Computed values

Formula & Space group & Case & Method & Remark & Result & measured \\
\hline
two-layer pseudowollastonite (calcium metasilicate) & - & antimony on the silicon site (Sb$_\text{Si}$) (site 1 of 2), sublattice concentration 1/6 & DFT-HSE06 & - & theoretical width of the largest electronic gap close to E$_{F}$ 2.067 eV; theoretical highest occupied to lowest unoccupied eigenvalue gap 2.067 eV; cell spin magnetic moment 1 μ_B; largest local magnetic moment (spin contribution) 0.275 μ_B & - \\
hexagonal Mo$_{3}$Mg$_{2}$O$_{8}$ & P6$_{3}$mc & silicon on the magnesium site (Si$_\text{Mg}$) (4-fold site), sublattice concentration 1/4 & DFT-r2SCAN & doubtful: this method may have relaxed the cell to another structure than the given one & theoretical width of the largest electronic gap close to E$_{F}$ 0.646 eV; theoretical highest occupied to lowest unoccupied eigenvalue gap 0.000 eV & - \\
layered RhLiO$_{2}$ & R-3m & - & mBEEF & - & theoretical width of the largest electronic gap close to E$_{F}$ 2.147 eV; theoretical highest occupied to lowest unoccupied eigenvalue gap 2.147 eV & - \\
Ba3SrTa2O9 & P-3m1 & C substituting for O (6-fold site), 11.1% C & DFT-HSE06 & - & theoretical width of the largest electronic gap close to E$_{F}$ 1.447 eV; theoretical highest occupied to lowest unoccupied eigenvalue gap 1.447 eV; cell spin magnetic moment 2 μ_B & - \\
chalcopyrite silver gallium sulfide & I-42d & phosphorus on the silver site (P$_\text{Ag}$), sublattice concentration 1/10 & WC & doubtful & theoretical width of the largest electronic gap close to E$_{F}$ 0.620 eV & undoped AgGaS2 (I-42d): band gap = 2.67 eV (powder, UV-visible diffuse reflectance) \\
monoclinic Y$_{4}$N$_{2}$S$_{2}$Se & C2/m & neutral vacancy on the nitrogen sublattice (V$_\text{N}$), calculated in a cell of 27 atoms & rev-vdW-DF2 & - & theoretical width of the largest electronic gap close to E$_{F}$ 1.235 eV; theoretical highest occupied to lowest unoccupied eigenvalue gap 0.000 eV & - \\
monoclinic SnHfCd$_{4}$O$_{8}$ & P2/m & neutral vacancy on the oxygen sublattice (V$_\text{O}$) (next to 4 Cd and 1 Sn), calculated in a cell of 28 atoms & DFT-HSE06 & - & theoretical width of the largest electronic gap close to E$_{F}$ 1.231 eV; theoretical highest occupied to lowest unoccupied eigenvalue gap 1.231 eV & - \\
trigonal Ga$_{3}$In$_{3}$Se$_{5}$Te & P3m1 & neutral vacancy on the gallium sublattice (V$_\text{Ga}$) (site 1 of 3), calculated in a cell of 48 atoms & GAM & - & theoretical width of the largest electronic gap close to E$_{F}$ 0.212 eV; theoretical highest occupied to lowest unoccupied eigenvalue gap 0.000 eV & - \\
scheelite-type LuVO4 & I41/a & - & HSEsol & - & theoretical width of the largest electronic gap close to E$_{F}$ 4.323 eV; theoretical highest occupied to lowest unoccupied eigenvalue gap 4.323 eV & LuVO4 (I41/amd): band gap = 3.76 eV (optical absorption) \\
vacancy-ordered double perovskite Rb2PtCl6 & Fm-3m & K substituting for Rb, 1 in 8 & evGW0@r2SCAN & - & theoretical width of the largest electronic gap close to E$_{F}$ 4.802 eV; theoretical highest occupied to lowest unoccupied eigenvalue gap 4.802 eV & - \\
trigonal MgCa$_{2}$S$_{3}$ & P-3m1 & zinc on the magnesium site (Zn$_\text{Mg}$), sublattice concentration 1/4 & DD-r2SCANH & - & theoretical width of the largest electronic gap close to E$_{F}$ 4.303 eV; theoretical highest occupied to lowest unoccupied eigenvalue gap 4.303 eV & - \\
monoclinic Cd$_{3}$Mg$_{2}$S$_{2}$Se$_{3}$ & Cm & beryllium on the magnesium site (Be$_\text{Mg}$) (next to 1 S and 3 Se), sublattice concentration 1/6 & r2SCAN+D3(BJ) & - & theoretical width of the largest electronic gap close to E$_{F}$ 1.742 eV; theoretical highest occupied to lowest unoccupied eigenvalue gap 1.742 eV & - \\
CrAlF6 & R-3 & Hg substituting for Al, 1 in 4 & DFT-r2SCAN & - & theoretical width of the largest electronic gap close to E$_{F}$ 2.621 eV; theoretical highest occupied to lowest unoccupied eigenvalue gap 0.000 eV & - \\
monoclinic silica (SiO$_{2}$) & Cc & germanium on the silicon site (Ge$_\text{Si}$) (site 2 of 2), sublattice concentration 1/16 & HISS & - & theoretical width of the largest electronic gap close to E$_{F}$ 8.220 eV; theoretical highest occupied to lowest unoccupied eigenvalue gap 8.220 eV & undoped SiO2 (amorphous, fused silica): band gap = 9.0 eV (298 K) \\
rhombohedral YbCsCl$_{3}$ & R-3m & potassium on the cesium site (K$_\text{Cs}$), sublattice concentration 1/7 & DFT-HSE06 & - & theoretical width of the largest electronic gap close to E$_{F}$ 2.936 eV; theoretical highest occupied to lowest unoccupied eigenvalue gap 2.936 eV & - \\
trigonal Ga$_{8}$P$_{7}$As & P3m1 & - & DFT-r2SCAN & - & theoretical width of the largest electronic gap close to E$_{F}$ 1.415 eV; theoretical highest occupied to lowest unoccupied eigenvalue gap 1.415 eV & - \\